Computed values

Within RPBE, La3Ga2Al2Cl (Cm) (-0.8% uniaxial strain along [010]) is found to have a mean density of states in a window of roughly ±0.4 eV centred on EF of 0.422 states/eV per atom.
ZnPbSSe (P3m1, trigonal) was studied in HSE03, where its calculated lowest direct bandgap equals 1.900 eV.
Within HSE06, Pb₂SnTiO₆ (P4mm, tetragonal) is found to have a calculated lowest direct bandgap of 3.234 eV.
Within PBEsol, Fe₂CoPdB₂ (Cm, monoclinic) is found to have a calculated electronic band gap of 0.00 eV.
cubic Laves phase HfZn₂ was studied in r2SCAN, where its mean density of states in a window of roughly ±0.2 eV centred on EF equals 1.082 states/eV per atom, its arithmetic mean of the Voigt and Reuss shear moduli equals 68.58 GPa, its VRH Young's modulus equals 173.1 GPa, its elastic tensor component C11 equals 210.5 GPa, its elastic tensor component C12 equals 76.79 GPa and its elastic tensor component C44 equals 69.77 GPa.
Within revPBE, MoNiP2 (P-3m1) (+1.6% biaxial strain in the (0001) plane) is found to have a calculated electronic band gap of 0.00 eV.
InGa5Sc2N8 (P-42m) (-2% uniaxial strain along [001]) was studied in GFN1-xTB (tight binding), where its mean atomic volume equals 11.8 Å^3/atom.
Within HSE06, PbSiP₂ (R3m, rhombohedral) (+1.6% biaxial strain in the (0001) plane) is found to have a calculated electronic band gap of 0.98 eV.
Within HSE06, a sheet of SnS (tin monosulfide) (on the lattice of SnSe) is found to have a CBM depth below vacuum of 3.21 eV.
Within PET-OMat-S (machine-learned potential), zinc-blende tantalum carbide is found to have an arithmetic mean of the Voigt and Reuss shear moduli of 57.88 GPa, a VRH Young's modulus of 159.6 GPa and an energy difference ΔE vs. the rock salt (B1) structure of 524.5 meV/atom. Experiment gives TaC (Fm-3m) a shear modulus of 216 GPa (room-temperature experiment of Brown et al. 1966) and a Young's modulus of 560 GPa.
Within r2SCAN, MgMn₂SbBi (P3m1, trigonal) is found to have a mean density of states in a window of roughly ±0.2 eV centred on EF of 0.778 states/eV per atom, a spin polarisation near the Fermi level of 2.60 % and a maximum local spin moment of 2.726 μ_B.
zinc-blende boron phosphide (F4̄3m, cubic) was studied in GW (G₀W₀@PBEsol), where its calculated lowest direct bandgap equals 4.314 eV. Measurements on BP (F-43m) find a smallest direct gap of 4.25 eV (film, photo- and electroreflectance).
A sheet of HfTiS6 was studied in PBEsol, where its electron effective mass equals 0.53 m₀.
MnSb₂FeO₆ (C2/c, monoclinic) was studied in PBE+U, where its mean atomic volume equals 13.0 Å^3/atom.
InGa3O6 (Cm) was studied in GFN1-xTB (tight binding), where its mean atomic volume equals 11.9 Å^3/atom.
Within rigid-ion Morse (force field), ordered Mg₀.₅Zn₀.₅O (P3̄m1, trigonal) (+1.2% uniaxial strain along [11-20]) is found to have a lowest Γ-point phonon frequency excluding acoustic modes (imaginary reported as negative) of 88.36 cm-1.